Calculated properties

## (100) Sc2S2Se surface (space group No. 71), 14.9 Å film
GGA-PBEsol results
E_vac − E_CBM: 4.1 eV

## MoAl2 (space group Cmcm)
PET-MAD-S 1.6 (machine-learned potential) results
lowest zone-center optical phonon frequency (negative if imaginary): 170.3 1/cm

## MnB3 (space group No. 12)
r²SCAN results
electronic density of states near the Fermi level (within about 0.4 eV): 0.239 states/eV per atom
near-E_F spin polarization: -2.22 %
modulus of rigidity (Hill average): 191.6 GPa
aggregate Young's modulus Y (VRH): 457.2 GPa
maximum local spin moment: 1.564 μ_B
ν (Hill average): 0.194

## (111) Ti6In2O surface (space group No. 225), 4.8 Å film
r2SCAN+rVV10 results
specific surface energy: 2.2 J m-2

## (110) Mn2Fe2PdNi3 surface (space group No. 123), 9.3 Å film
r²SCAN results
electronic density of states near the Fermi level (within about 0.2 eV): 0.533 states/eV per atom
near-E_F spin polarization: -43.87 %
maximum local spin moment: 4.127 μ_B

## (001) MgAgF4 surface (space group No. 14), 13.5 Å film
HSE results
electronic density of states near the Fermi level (within about 0.2 eV): 0.292 states/eV per atom

## SnSi3C (space group No. 8)
PET-OMAD-S (machine-learned potential) results
modulus of rigidity (Hill average): 26.39 GPa
aggregate Young's modulus Y (VRH): 71.75 GPa
ν (Hill average): 0.359
v_L (polycrystal): 5.429 km s⁻¹
isotropic aggregate V_S: 2.543 km s⁻¹
Debye temperature derived from elastic moduli: 328.3 K

## (110) Ti8Ta surface (space group No. 139), 12.2 Å film
r2SCAN+D3(BJ)-ATM results
specific surface energy: 2.0 J m-2

## (11-20) Ta2WMoC4 surface (space group No. 156), 5.9 Å film
MACE-MPA-0 (machine-learned potential) results
specific surface energy: 2.7 J m-2

## In2Ga2P3Sb (space group No. 1), neutral missing phosphorus atom (VP) (next to 2 Ga and 2 In), 32-atom cell, from the pure elements
HSE results
defect formation energy: 2.4 eV

## LaAg2Zn (space group No. 166), neutral zinc on the lanthanum site (ZnLa), 32-atom cell, from the pure elements
r²SCAN results
defect formation energy: 1.9 eV

## (11-20) Ti4GeC2Bi surface (space group No. 187), 7.9 Å film
vdW-DF2 results
computed energy gap: 0.0 eV

## Pb5STe4 (space group No. 12)
PET-MAD-S 1.6 (machine-learned potential) results
modulus of rigidity (Hill average): 20.86 GPa
aggregate Young's modulus Y (VRH): 53.54 GPa
ν (Hill average): 0.283
v_L (polycrystal): 2.960 km s⁻¹
isotropic aggregate V_S: 1.628 km s⁻¹
Debye temperature derived from elastic moduli: 167.9 K

## ZrP2O6F2 (space group No. 164)
SevenNet-l3i5+D3(BJ) (machine-learned potential) results
remark: without LO-TO splitting
highest phonon wavenumber at q = 0 (without LO–TO splitting): 1112 1/cm

## YCrO4 (space group I41/amd)
r²SCAN results
electronic density of states near the Fermi level (within about 0.4 eV): 0.369 states/eV per atom
near-E_F spin polarization: 99.96 %
maximum local spin moment: 1.023 μ_B

## AlGaN2 (space group No. 156), substitutional silicon impurity at the gallium site (SiGa), 1 in 9
GGA-PBEsol results
computed widest DOS gap near the Fermi level E_F: 2.858 eV
computed ε(lowest unoccupied) − ε(highest occupied): 0.000 eV

## (111) Na2PdH6 surface (space group No. 225), 4.2 Å film
HSE06+BSE results
remark: doubtful: the result may have an error that comes from the set-up or the analysis
lowest bright exciton energy: 3.229 eV

## Y2ScN3 (space group No. 164), substitutional indium impurity at the yttrium site (InY), 1 in 18
GGA-PBEsol results
computed ε(lowest unoccupied) − ε(highest occupied): 0.111 eV

## UNiAs2 (space group No. 129), neutral arsenic interstitial (As_i), 32-atom cell
GGA-PBEsol results
largest atomic shift in the host crystal: 0.890 Å

## (11-20) BaVAsO6 surface (space group No. 149), 7.5 Å film
GGA-PBEsol results
E_vac − E_CBM: 5.5 eV

## Y4AgIn (space group No. 123), substitutional platinum impurity at the silver site (PtAg), 1 in 4
MS-PBEl results
electronic density of states near the Fermi level (within about 0.4 eV): 1.161 states/eV per atom

## Ba2BiTaO6 (space group No. 148), substitutional niobium impurity at the barium site (NbBa), 1 in 6
HSE results
computed widest DOS gap near the Fermi level E_F: 1.259 eV
computed ε(lowest unoccupied) − ε(highest occupied): 0.898 eV
total magnetic moment per cell: 1 μ_B
maximum local spin moment: 0.153 μ_B
expt.: Ba2BiTaO6 (R-3): band gap = 3.2 eV (film, 40 nm, optical absorption)

## (010) Mn5FeCo6 surface (space group No. 65), 17.9 Å film
HISS results
computed energy gap: 0.0 eV

## LuCo2Ge2 (space group No. 139), substitutional indium impurity at the germanium site (InGe), 1 in 10
r2SCAN+SOC results
electronic density of states near the Fermi level (within about 0.4 eV): 0.539 states/eV per atom